First-principles data

| crystal | space group | system | measured | method | remark | result |
|---|---|---|---|---|---|---|
| Ni5Cu3In4 | P3m1, #156 | at a pressure of 16 GPa | - | TM | - | density of states within about 0.4 eV of the Fermi energy 0.500 states/eV per atom |
| Sn3Si3C8 | R3m | - | - | r²SCAN | - | density of states within about 0.4 eV of the Fermi energy 0.035 states/eV per atom |
| VSn3S4Te4 | P3m1, #156 | - | - | LDA | - | density of states within about 0.4 eV of the Fermi energy 0.469 states/eV per atom; spin polarisation near the Fermi level 28.59 %; largest local spin magnetic moment μ_spin 1.425 Bohr magnetons |
| YInIr2O7 | Imma, #74 | - | - | LDA | - | density of states within about 0.4 eV of the Fermi energy 0.470 states/eV per atom |
| Pb5Si4C3 | Pm, #6 | at a pressure of 0.5 GPa | - | PBEsol | - | density of states within about 0.4 eV of the Fermi energy 0.276 states/eV per atom |
| Sr4Ni3AuIn4 | Pm, #6 | - | - | optPBE-vdW | - | density of states within about 0.4 eV of the Fermi energy 0.620 states/eV per atom |
| Y3VCo8 | R3m, #160 | - | - | PBEsol | doubtful | density of states within about 0.4 eV of the Fermi energy 1.343 states/eV per atom; spin polarisation near the Fermi level -47.44 %; largest local spin magnetic moment μ_spin 1.567 Bohr magnetons |
| Nb8CuNi3Pt12 | R-3m, #166 | - | - | HSE06 | - | density of states within about 0.4 eV of the Fermi energy 0.656 states/eV per atom |
| CdGd3O | R-3m, #166 | - | - | r²SCAN | - | density of states within about 0.4 eV of the Fermi energy 0.654 states/eV per atom; largest local spin magnetic moment μ_spin 7.112 Bohr magnetons |
| Cr4ZrSe8 | P-3m1 | spins alternating (10-10) planes | - | r²SCAN | - | density of states within about 0.4 eV of the Fermi energy 0.215 states/eV per atom; largest local spin magnetic moment μ_spin 2.707 Bohr magnetons |
| NiPt | P2/m, #10 | +3% uniaxial deformation along [001], cell otherwise fixed | unstrained Ni0.5Pt0.5 (alloy, Fm-3m): ordered moment = 0.28 μB (for Ni, magnetic diffuse neutron scattering) | vdW-DF2 | - | density of states within about 0.4 eV of the Fermi energy 1.523 states/eV per atom; spin polarisation near the Fermi level -35.61 %; largest local spin magnetic moment μ_spin 0.681 Bohr magnetons |
| AgPd3Au2Sn8 | Pm | - | - | optB86b-vdW | - | density of states within about 0.4 eV of the Fermi energy 0.370 states/eV per atom |